Simulation summary

Q: What does PET-OMat-S (machine-learned potential) give for TaErLi (P6₃/mmc, hexagonal)?
A: The V/N is 20 Å³/atom.

Task: estimate the r2SCAN result for TiSiN (I4₁md, tetragonal) ((001) plane strained biaxially by +1.6%).
Answer: V/N 12 Å³/atom

Q: What does PBEsol give for CoPd3 (P63/mmc)?
A: The V/N is 14 Å³/atom.

Q: What does MACE-MPA-0 (machine-learned potential) give for CuPt-ordered GaAs₀.₅Sb₀.₅ (R3m, rhombohedral) (+3% strain applied along the [0001] axis)?
A: The V/N is 27 Å³/atom.

Task: estimate the r2SCAN result for TaCsSe₃ (P6₃mc, hexagonal).
Answer: V/N 32 Å³/atom

When ScAlO3 (Pnma) is measured, the volume is 9.30 Å³/atom (283 K, diffraction).
Q: What does rigid-ion Morse (force field) give for scandium aluminate (ScAlO₃) (C2/c, monoclinic)?
A: The V/N is 10 Å³/atom.

Measurements on YSe (Fm-3m) find a volume of 23.19 Å³/atom (diffraction).
Task: estimate the LDA result for B1 yttrium monoselenide.
Answer: V/N 22 Å³/atom

Q: What does PBE give for NbIr₂RuO₈ (Cmm2, orthorhombic)?
A: The V/N is 11 Å³/atom.

Q: What does r2SCAN give for In₃Te₂S (I4/mmm, tetragonal)?
A: The V/N is 28 Å³/atom.

Measurements on TaNi3 (I4/mmm) find a volume of 12.26 Å³/atom (diffraction).
Task: estimate the PET-OMAD-S (machine-learned potential) result for D022 TaNi3 (I4/mmm).
Answer: V/N 12 Å³/atom

Q: What does PBEsol give for WSnCu₂O₆ (R3̄, rhombohedral)?
A: The V/N is 11 Å³/atom.

Task: estimate the PET-OMat-S (machine-learned potential) result for ordered LiBa₀.₅Sr₀.₅H₃ (P4/mmm, tetragonal).
Answer: V/N 12 Å³/atom

Q: What does PET-OMAD-S (machine-learned potential) give for TiSiO4 (C2) (at 12 GPa)?
A: The V/N is 12 Å³/atom.

Measurements on Cs (Im-3m) find a volume of 110.45 Å³/atom (5 K, diffraction).
Q: What does PBEsol give for Cs (Im-3m)?
A: The V/N is 108 Å³/atom.

Task: estimate the PBEsol result for SnMn₃ (P6₃/mmc, hexagonal) (AFM, alternating (0001) planes).
Answer: V/N 13 Å³/atom

Q: What does PBE give for ordered Hf₀.₅Ti₀.₅O₂ (P2₁2₁2, orthorhombic)?
A: The V/N is 11 Å³/atom.

Q: What does EAM (force field) give for Fe2CoNi (Cm) (at 10 GPa)?
A: The V/N is 11 Å³/atom.

Task: estimate the r2SCAN result for AgNaSe (Pnma, orthorhombic) (8 GPa).
Answer: V/N 19 Å³/atom

Q: What does PBEsol give for AgCo (P6̄m2, hexagonal)?
A: The V/N is 14 Å³/atom.

In experiments on MgCl2 (R-3m), the volume is 21.88 Å³/atom (diffraction).
Task: estimate the PBEsol+D3(BJ) result for alpha-magnesium dichloride (R3̄m, rhombohedral).
Answer: V/N 21 Å³/atom

Q: What does PBEsol give for ordered Hg₀.₇₅Zn₀.₂₅Se₀.₅Te₀.₂₅S₀.₂₅ (Pm, monoclinic) ((001) plane strained biaxially by -1%)?
A: The V/N is 27 Å³/atom.

Experimentally, unstrained CuInSe2 (I-42d) has a volume of 24.24 Å³/atom (diffraction).
Task: estimate the PBEsol result for α-copper indium diselenide ((001) plane strained biaxially by +1.5%).
Answer: V/N 24 Å³/atom

As measured, CsAu (Pm-3m) at ambient pressure has a volume of 38.71 Å³/atom (diffraction).
Q: What does PBE+D3(BJ) give for CsCl-type cesium auride (Pm3̄m, cubic) (8 GPa)?
A: The V/N is 28 Å³/atom.

Task: estimate the SevenNet-l3i5 (machine-learned potential) result for ordered W₀.₅Mo₀.₅N (Imm2, orthorhombic).
Answer: V/N 10 Å³/atom